Pt, (001) film, about 10 Å thick, with Rh for the outermost Pt by LDA → density of states within about 0.2 eV of the Fermi level 2.122 states/eV per atom
alpha-GeSe in Pnma, sheet, 1 layer by LDA → calculated smallest direct gap 1.091 eV [observed: GeSe (Pnma): smallest direct gap 1.52 eV (nanostructure, 4 layers, diffuse reflectance)]
FeNiPt in Imm2 by EAM (force field) → volume 12 Å³/atom
AlN<sub>4</sub>Sc<sub>2</sub>Y in R3m, (11-20)-oriented surface, 6.3-Å-thick slab by LDA → electron affinity 2.6 eV
SSeZr in Imma, neutral S monovacancy, pure-element reservoirs, 24-atom supercell by MACE-MPA-0+D3(BJ) (machine-learned potential) → formation energy 2.7 eV
Pt<sub>2</sub>S<sub>2</sub>Se<sub>4</sub>Sn in C2, free-standing 2D crystal, layer count 1 by rev-vdW-DF2 → calculated smallest direct gap 1.710 eV
CrN in I4/mmm, neutral N monovacancy, 32-site supercell by LDA → density of states within about 0.4 eV of the Fermi level 0.864 states/eV per atom, spin polarisation near the Fermi level 4.70 %, net spin moment of the cell 1.983 μB, largest spin moment on one atom 1.597 μB
Mg3Zn3Se5O in R3, neutral Se vacancy (site 2 of 3), 24-atom cell by PBEsol → mean outward shift of the defect site's first shell of neighbours -0.332 Å, largest shift of a host atom 0.680 Å
Pt<sub>3</sub>SSe<sub>4</sub>Te, free-standing 2D crystal by rev-vdW-DF2 (remark: doubtful) → electron affinity 4.6 eV
ordered Sn<sub>0.2</sub>Si<sub>0.3</sub>Ge<sub>0.5</sub> in Cm, neutral Ge antisite on the Si site (site 2 of 3), pure-element reservoirs, 30-atom supercell by PBE (remark: doubtful) → formation energy -0.1 eV
GaAl3O6 in R3, neutral Al vacancy (site 3 of 3), 40-atom cell by PBEsol → largest spin moment on one atom 0.345 μB
HfTa2C3 in P2/m by PBEsol → formation energy -0.8 eV/atom
Li4Au2SiSn in R3m, neutral Au vacancy (11-fold site), 32-atom cell, from the pure elements by SCAN (remark: doubtful: it includes the strain energy of another functional's geometry) → formation energy 2.3 eV
BaPtSi, thin (001)-oriented layer, film thickness ~10 Å, plane indexed on the ordered lattice by PBEsol → density of states within about 0.2 eV of the Fermi level 0.527 states/eV per atom
Co<sub>4</sub>Fe<sub>8</sub>Ni<sub>3</sub>Pd in Pmm2 by PET-OMat-S (machine-learned potential) → elastic Debye temperature 330.5 K
C<sub>3</sub>TaTiW in I4mm, Ta-site vanadium, on 1 of 5 sublattice sites by PBE → density of states within about 0.4 eV of the Fermi level 0.351 states/eV per atom
Cl<sub>2</sub>Co, neutral Co antisite on the Cl site in a sheet, 36-site supercell by PW91 (remark: doubtful) → ionization potential 5.8 eV
O<sub>4</sub>SiZr in I4<sub>1</sub>/amd by PBE (remark: doubtful: it includes the strain energy of another functional's geometry) → formation energy -3.1 eV/atom [observed: formation enthalpy -2033.4 kJ/mol (zircon)]
Nb3Mo3N4 in P4mm by SevenNet-0 (machine-learned potential) → bulk modulus 242 GPa
Cl<sub>6</sub>LaY in P-6, neutral H in an interstitial position, pure-element reservoirs, 24-atom supercell by AM05 (remark: doubtful: it includes the strain energy of another functional's geometry) → formation energy 2.6 eV
ordered Hg<sub>0.5</sub>Zn<sub>0.5</sub>Te in P3m1, (11-20)-oriented surface, 6.8-Å-thick slab by PBEsol → ionization potential 5.4 eV
ordered Hf<sub>0.5</sub>Ti<sub>0.5</sub>O<sub>2</sub> in I-4m2, (100)-oriented surface, 3.9-Å-thick slab by PBE → surface energy 0.6 J/m2
Ga2AlPSb2 in P3m1, neutral Sb vacancy (next to 3 Al and 1 Ga), 24-atom cell, from the pure elements by PBEsol → formation energy 2.6 eV
ordered GaSe<sub>0.75</sub>S<sub>0.25</sub> in P3m1, neutral Ga self-interstitial, pure-element reservoirs, 32-atom supercell by LDA (remark: doubtful: it includes the strain energy of another functional's geometry) → formation energy 1.2 eV
AlN, neutral N vacancy in a sheet, 32-atom cell by PBE → work function 2.6 eV
Rb<sub>4</sub>Se<sub>4</sub>Ti in P-43m, neutral Rb monovacancy, 36-site supercell by PBEsol → net spin moment of the cell 0.996 μB, largest spin moment on one atom 0.133 μB
Ti2CuAl in Pmmm, neutral Cu-on-Al antisite, 32-atom cell by PBE → mean outward shift of the defect site's first shell of neighbours -0.015 Å, largest shift of a host atom 0.028 Å
ordered Ta<sub>0.5</sub>Nb<sub>0.5</sub>Te<sub>4</sub> in P422 by r²SCAN → shear modulus (Hill average) 24.23 GPa, Young's modulus (Hill average) 60.11 GPa, highest zone-centre vibration of the computed cell 216.3 cm⁻¹, energy of mixing from NbTe4 and TaTe4 in the P4/mcc structure -0.761 meV/atom, Poisson's ratio (Hill average) 0.240, longitudinal speed of sound in a polycrystal 3.147 km/s
Sn3Ge2SiN8 in Pm, Bi substituting for Sn (site 3 of 3), 1 in 9 by PBE (remark: doubtful: the moment doesn't fit the electron count, so bands are partly filled on this k-mesh) → net spin moment of the cell 0.889 μB, largest spin moment on one atom 0.193 μB
O<sub>3</sub>W in Pm-3m, neutral O monovacancy, 32-site supercell by PBEsol (remark: doubtful: the moment doesn't fit the electron count, so bands are partly filled on this k-mesh) → net spin moment of the cell 0.610 μB, largest spin moment on one atom 0.131 μB
Cl<sub>2</sub>CsI in R-3m, (11-20)-oriented surface, 15.0-Å-thick slab by PET-MAD-S 1.6 (machine-learned potential) → surface energy 0.1 J/m2
MoSeTe in P-3m1, free-standing 2D crystal, layer count 1 by LDA (remark: doubtful) → electron affinity 3.6 eV